DFT results

[LAK] calcite CaCO3 (R-3c): formation energy per atom = -2.46 eV per atom; vs experiment: formation enthalpy -1206.9 kJ/mol (calcite)
[BEEF-vdW, with its ensemble's spread] farringtonite (Mg3P2O8): formation energy per atom = -2.65 eV per atom; vs experiment: formation enthalpy -3780.7 kJ/mol (298 K)
[PBEsol] beta-GaLiO2: stiffness matrix element C33 = 152 GPa, stiffness matrix element C44 = 49.2 GPa, stiffness matrix element C66 = 50.2 GPa
[LDA] L12 Al3Li: formation energy per atom = -0.11 eV per atom
[optB88-vdW] h-MnHoO3 (remark: 4f moments left out): total magnetic moment per atom = 0.27 μB per atom
[rVV10] ceria (CeO2) (remark: without LO-TO splitting): top zone-centre optical mode = 422 cm⁻¹; vs experiment: highest zone-centre phonon 462 cm⁻¹ (cubic fluorite, powder, Raman spectroscopy)
[PBEsol] L12 Rh3Th: formation energy per atom = -0.68 eV per atom; vs experiment: formation enthalpy -321.7 kJ/mol, or -0.8335 eV/atom (cubic, 298 K)
[MS2] AlB2-type MnB2 (P6/mmm): longitudinal acoustic velocity (vL) = 8.97 km/s, transverse acoustic velocity = 5.62 km/s, Debye temperature = 919 K; vs experiment: Debye temperature 630 K (calorimetric, low temperature, acoustic modes only convention, low-temperature heat capacity)
[optB86b-vdW] C14 Mn2Hf (P63/mmc, No. 194): volume per atom = 13.7 Å^3/atom; vs experiment: volume 14.79 Å³/atom (diffraction)
[optB86b-vdW] B6O (R-3m): compression modulus = 228 GPa; vs experiment: bulk modulus 181 GPa
[HISS] monoclinic InRbS2 (C2/c, No. 15), r2SCAN+rVV10 optimized structure: theoretical smallest direct band-gap energy Eg,dir = 3.77 eV
[TASK] zircon VLuO4, at the r²SCAN equilibrium geometry: theoretical smallest direct band-gap energy Eg,dir = 3.80 eV; vs experiment: band gap 3.79 eV (normal-incidence reflectance maximum)
[vdW-DF2] tetragonal Cu2CeSi2 (I4/mmm, No. 139): spin contribution to the Ce magnetic moment = 0.83 Bohr magnetons; vs experiment: ordered moment 0.1 μB (ThCr2Si2 type, for Ce, incommensurate spin-density-wave order, neutron diffraction)
[LAK] L12 Pd3Y: volume per atom = 18.5 Å^3/atom; vs experiment: volume 16.89 Å³/atom (diffraction)
[revTPSS] orthorhombic HgBa2S5 (Pnma, No. 62): volume per atom = 27.9 Å^3/atom; vs experiment: volume 27.67 Å³/atom (293 K, diffraction)
[revTPSS] galena (PbS): longitudinal acoustic velocity (vL) = 3.59 km/s, transverse acoustic velocity = 2.00 km/s, Debye temperature = 213 K; vs experiment: longitudinal speed of sound 3460 m/s (NaCl type), transverse speed of sound 1910 m/s (NaCl type), Debye temperature 227 K (cubic, single crystal)